Computed values

triclinic VSc2MgO6 (No. 1) | GGA-PBEsol | largest local spin magnetic moment μ_spin 0.770 μB
orthorhombic InBi3Se6 (No. 36) | HSE | calculated widest band gap in the vicinity of the Fermi level 1.464 eV | calculated gap between the highest occupied and lowest unoccupied levels 1.464 eV [observed: Bi1.5In0.5Se3 (alloy, R-3m): band gap 0.6 eV (film, optical)]
monoclinic AlGeSe (No. 12) | rVV10 | average volume per atom 25.2 Å3/atom
Ca2Zn7In (P-4m2), Ni substituting for Zn (site 3 of 5), 7.14% Ni | r2SCAN+SOC | DOS within ~0.4 eV of E_F 0.452 states/eV per atom
hexagonal NiMg5 (No. 189) | r²SCAN | unit-cell edge length a 5.251 angstrom | unit-cell parameter c 4.759 angstrom
PbSnSSe (R3m), (11-20) surface, 10.5 Å film | MS1 (remark: doubtful: the cells may differ in a second way, such as a distortion that only some of them made, so their differences needn't come from the stated change) | electron affinity 3.71 eV
Ni2In3 (P-3m1), Cr substituting for Ni, 1 in 12 | GGA-PBEsol | DOS within ~0.4 eV of E_F 0.382 states/eV per atom | spin polarisation of the electronic states near the Fermi level -3.30 % | total spin magnetic moment of the cell 3.358 μB | largest local spin magnetic moment μ_spin 3.117 μB
monoclinic BiSbAs2 (No. 6), Sn incorporated on the As sublattice (SnAs) (next to 2 Bi and 4 Sb), 1-in-16 replacement | r²SCAN | DOS within ~0.4 eV of E_F 0.159 states/eV per atom
tetragonal Nb2HfSi2 (100) (No. 127), d_slab = 6.8 Å | HISS+SOC | DOS within ~0.2 eV of E_F 0.638 states/eV per atom
orthorhombic OsPuB4 (010) (No. 65), d_slab = 9.4 Å | GGA-PBEsol (remark: not the ground state) | average distance from each atom to its closest neighbor 1.989 angstrom | vertical distance between the film's topmost and bottommost nuclei 8.398 angstrom | shortest interatomic distance 1.751 angstrom
tetragonal In2Cu4MnTi (No. 123) | PBEsol+DMFT | largest screened d-shell local moment in the paramagnetic phase 3.568 μB | largest instantaneous d-electron local moment 3.690 μB
CaLa2HfO6 (R3), Sb substituting for Hf, 1 in 4 | r2SCAN0 | calculated widest band gap in the vicinity of the Fermi level 2.999 eV | calculated gap between the highest occupied and lowest unoccupied levels 2.382 eV | total spin magnetic moment of the cell 1 μB | largest local spin magnetic moment μ_spin 0.182 μB
monoclinic Bi2Li2SrBaTe6 (No. 6) | MACE-MPA-0 (machine-learned potential) | modulus of rigidity (Hill average) 14.35 GPa | Hill Young's modulus E_H 36.61 GPa | max. Γ phonon freq. (computed cell) 319.9 cm⁻¹ | E_mix (ref. BaLiBiTe3 and SrLiBiTe3, both P21/m) 2.533 meV atom⁻¹ | Poisson's ratio (Voigt–Reuss–Hill average) 0.275 | longitudinal sound speed in the polycrystalline material 2.853 km/s
MgCd5Te6 (P-4m2), neutral Mg-on-Cd antisite (site 1 of 3), 24-atom cell | r²SCAN | mean radial displacement of the defect's first coordination shell (positive outward) -0.036 angstrom | largest host-atom relaxation distance 0.040 angstrom
tetragonal Ru3Sc4Si (110) (No. 123), d_slab = 6.9 Å | r²SCAN | DOS within ~0.2 eV of E_F 0.768 states/eV per atom
orthorhombic BiCa4Te2Br (No. 66) | GGA-PBEsol (remark: doubtful: the gap is so narrow that the bands may be inverted) | CBM effective mass 0.25 m_0